DFT results

Formula	Symmetry	System	Functional	Remark	Result	measured
orthorhombic Ru3Ir	Pmm2	-	PET-OMAD-S (machine-learned potential)	-	mean atomic volume 13.5 Å³/atom	-
AlB3N2P2	P3m1	-2.4% biaxial strain in the (0001) plane	PBE+D3(BJ)	doubtful	E(ε) − E(0) 24.99 meV/atom	-
GeTiCSn	P3m1	-	DFT (PBE)	-	near-Fermi-level density of states (DOS, window half-width ≈ 0.2 eV) 0.713 states/eV per atom	-
tetragonal Pb2FeNbO6	P4/mmm	on the lattice of Ba2FeNbO6	DFT (PBEsol)	-	mean nearest-neighbour distance 2.135 angstrom; mean Pb-site bond distance (CN = 12) 2.866 angstrom	-
Sn2Si3Ge5	C2	-	DFT (PBE)	-	hole effective mass mh* harmonically averaged over directions 0.091 m0	-
HgCl2	-	sheet	r2SCAN meta-GGA	-	effective mass of electrons 0.66 m0	-
orthorhombic Sn2PbSi	Pmm2	-	DFT (PBEsol)	doubtful	near-Fermi-level density of states (DOS, window half-width ≈ 0.2 eV) 0.101 states/eV per atom	-
Ti4CN	I-4m2	+2% uniaxial strain along [100], other dimensions held	DFT (PBEsol)	-	mean nearest-neighbour distance 2.057 angstrom; minimum first-shell distance around Ti 2.045 angstrom; maximum first-shell bond length around titanium 2.129 angstrom	-
monoclinic Hf6TaNbC8	C2/m	-3% biaxial strain in the (001) plane	r2SCAN meta-GGA	-	maximum first-shell bond length around hafnium 2.301 angstrom; out-of-plane strain normal to (001) 1.612 %	-
monoclinic WMoTe4	C2/m	+1.5% uniaxial strain along [010], other dimensions held	rev-vdW-DF2	-	mean nearest-neighbour distance 2.733 angstrom; minimum first-shell distance around W 2.732 angstrom; maximum first-shell bond length around tungsten 2.745 angstrom	-
tetragonal Pd5CdAs	P4/mmm	-2.25% uniaxial strain along [001]	DFT (PBE)	-	mean atomic volume 16.5 Å³/atom	-
In6AsSb5	P3m1	-	r2SCAN meta-GGA	-	mean atomic volume 34.1 Å³/atom	-
Tl3Ga3S2Se4	-	2D sheet	DFT (PBE)	doubtful	electron affinity 4.39 eV	-
rhombohedral CdZnSeTe	R3m	-3.6% biaxial strain in the (10-10) plane	PET-OMat-S (machine-learned potential)	without LO-TO splitting	ω_max(Γ) 211 cm-1	-
tetragonal CdSn3Cu2O6	P4mm	-2.25% biaxial strain in the (001) plane	PBE+D3(BJ)	-	lattice parameter along the a axis 3.798 angstrom; cell length c 12.09 angstrom; calculated density 6.588 g cm⁻³; mean nearest-neighbour distance 2.082 angstrom; minimum first-shell distance around Sn 2.203 angstrom; maximum first-shell bond length around tin 2.278 angstrom	-
kesterite copper zinc tin selenide	I-4	+1% biaxial strain in the (100) plane	DFT (PBEsol)	-	mean atomic volume 22.9 Å³/atom	unstrained Cu2ZnSnSe4 (I-42m): volume 22.93 Å³/atom (diffraction)